According to AMSET without the carriers' screening of phonons (r²SCAN's bands fitted to HSE06's, with spin-orbit coupling), In$_2$BaSb$_4$ in #62 (temperature: 900, bands: hse06, carriers: holes, doping: 19) has a p-type carrier mobility at 900 K computed with AMSET of 16 cm²/(V s), a second-best-axis μ$_p$ at 900 K computed with AMSET of 17 cm²/(V s), a polar optical phonon (POP) fraction of intrinsic hole scattering at 900 K of 98 %, a polar optical phonon scattering rate of holes in the pure crystal at 900 K of 135.1 per ps, an AMSET-calculated mobility at 900 K for a hole concentration of 10¹⁹ cm⁻³ of 15 cm²/(V s) and an AMSET-predicted p-type electrical conductivity at a carrier density of 10¹⁹ cm⁻³ and T = 900 K of 29 S/cm.
At the r²SCAN+rVV10 level, Cu2BeSnS4 in I-4 shows a shear modulus of 37 GPa and an E of 98 GPa.
According to r2SCAN meta-GGA, InHgPSe in #160 has a B$_0$ of 59 GPa.
At the HSE06 hybrid DFT level, orthorhombic potassium zinc selenide (K2ZnSe2) in Ibam shows a theoretical E$_g$ of 3.30 eV. In experiments on it, the band gap is 3.4 eV (powder, diffuse reflectance).